Calculated properties

| Formula | Symmetry | Case | Method | Remark | Result | observed |
|---|---|---|---|---|---|---|
| AlB4N4As | Cm | - | rev-vdW-DF2 | - | electronic DOS in a window of about ±0.2 eV centered on the Fermi energy 0.110 states/eV per atom | - |
| SnSiGe₂ | P4̄m2, no. 115 | - | PET-MAD-S 1.6 (machine-learned potential) | without LO-TO splitting | top zone-centre optical mode 367 cm^-1 | - |
| PtSe2 | - | sheet, on the lattice of HfSe2 | r2SCAN | - | EA 4.5 eV | - |
| As₂AlB₃N₆ | P3m1, no. 156 | 2 GPa | r2SCAN+D4 | - | theoretical bandgap energy 0.0 eV | - |
| rocksalt CsCl | - | - | SevenNet-l3i5 (machine-learned potential) | - | cell volume per atom 45 Å³ per atom | volume = 43.24 Å³/atom (diffraction) |
| B20 MnSi | - | (001) plane strained biaxially by -0.5% | PBEsol | - | electronic DOS in a window of about ±0.2 eV centered on the Fermi energy 0.660 states/eV per atom; spin polarization near E_F -44.30 %; largest local magnetic moment (spin contribution) 0.963 μB | unstrained MnSi (cubic B20, P213): ordered moment = 0.4 μB (for Mn, helimagnetic ordered state) |
| Ba3Sr2Cr5O14 | P-3m1 | - | PBE+U | - | a-axis length 5.737 Å; c 12.13 Å | - |
| WIrO₄ | P4̄2₁m, no. 113 | - | PBEsol | - | cell volume per atom 11 Å³ per atom | - |
| TaWCP | P3m1, no. 156 | - | rev-vdW-DF2 | - | theoretical bandgap energy 0.0 eV | - |
| ScAlN₂ | P4/mmm, no. 123 | - | LAK | - | softest optical mode frequency at q = 0 (negative if unstable) 127.1 cm^-1 | - |
| Cs₂NaBiF₆ | Fm3̄m, no. 225 | fixed Cs₂CuBiF₆ cell | MACE-MPA-0 (machine-learned potential) | - | softest optical mode frequency at q = 0 (negative if unstable) 51.49 cm^-1 | - |
| TiBiFe2O6 | R3 | at 1.5 GPa | PET-OMat-S (machine-learned potential) | not the ground state | cell volume per atom 12 Å³ per atom | - |
| Pb2HfTiO6 | Fm-3m | - | SevenNet-l3i5 (machine-learned potential) | - | polycrystalline shear modulus in the Voigt-Reuss-Hill approximation 58.46 GPa; Young's modulus E in the Hill approximation 157.1 GPa; elastic stiffness coefficient c11 291.6 GPa; elastic stiffness coefficient c12 105.9 GPa; elastic stiffness coefficient c44 42.51 GPa | - |
| Mg₃CdF₈ | Cmmm, no. 65 | - | PBEsol | - | theoretical bandgap energy 4.8 eV | - |
| Ru3Co | Imm2 | - | PBEsol | - | cell volume per atom 13 Å³ per atom | - |
| SrAl₂SnO₆ | P4/mmm, no. 123 | - | rigid-ion Morse (force field) | - | bulk modulus B_0 196 GPa | - |
| ReSSe | R3m | - | PBE+D3(BJ) | - | heat of formation -0.3 eV/atom | - |
| TiSO₅ | Pnma, no. 62 | - | PBE | - | a-axis length 11.21 Å; cell length b 5.310 Å; c 6.656 Å; calculated density 2.681 g cm⁻³; average nearest-neighbour interatomic distance 1.571 Å | a = 10.953, b = 5.152, c = 6.426 Å (298 K, diffraction, on the paper's own axes); TiSO5 (phase not stated): density = 2.96 g/cm³ |
| CuI | - | sheet, +1.5% uniaxial strain in its plane, at right angles to a shortest lattice vector | PBEsol+D3(BJ) | - | EA 2.6 eV | - |
| cubic BaNbO₃ | - | +1.5% [110] uniaxial strain, lateral dimensions fixed | PBE | - | average nearest-neighbour interatomic distance 2.237 Å; d_min(O–first shell) 2.060 Å; distance from oxygen to the furthest atom in its first coordination sphere 2.076 Å | - |
| WSeTe | - | two-dimensional crystal | HSE06@PBE | - | theoretical smallest direct gap 1.844 eV | - |
| tetragonal GeO₂ | - | +1.6% uniaxial deformation along [100] | PBEsol | - | softest optical mode frequency at q = 0 (negative if unstable) 149.6 cm^-1 | - |
| NaMgSb | P4/nmm, no. 129 | - | HSE06 | - | theoretical bandgap energy 1.7 eV | - |
| CrNbN2 | P4/mmm | - | MACE-MPA-0 (machine-learned potential) | - | bulk modulus B_0 227 GPa | - |
| Ga₅As₂Sb₃ | R3m, no. 160 | (0001) plane strained biaxially by -1% | SevenNet-l3i5+D3(BJ) (machine-learned potential) | - | strain energy 1.690 meV/atom; ⟨σ_∥⟩ (tension positive) -1.074 GPa | - |
| Mo₄SSe₇ | P3m1, no. 156 | (0001) plane strained biaxially by -1% | LDA | - | direction-averaged hole mass m_h (harmonic mean) 1.129 m_0 | - |
| Zr2Ta3C2N3 | I4mm | - | LDA | doubtful: it includes the strain energy of another functional's geometry | heat of formation -1.3 eV/atom | - |
| TiSiC₂ | P3m1, no. 156 | - | r2SCAN | - | theoretical smallest direct gap 0.874 eV | - |
| NbWN₂Cl₂ | Cm, no. 8 | (100) plane strained biaxially by +2.4% | PBE+D3(BJ) | - | electronic DOS in a window of about ±0.2 eV centered on the Fermi energy 0.288 states/eV per atom; strain energy 19.01 meV/atom; ⟨σ_∥⟩ (tension positive) 8.225 GPa | - |
| HfSnO4 | Pnc2 | - | PBE0@PBE | - | theoretical bandgap energy 5.5 eV | - |
| Ba₂TiPbO₆ | Fm3̄m, no. 225 | - | revPBE | - | cell volume per atom 15 Å³ per atom | - |
| CoCu₃ | Cmmm, no. 65 | - | SevenNet-0 (machine-learned potential) | without LO-TO splitting | top zone-centre optical mode 222 cm^-1 | - |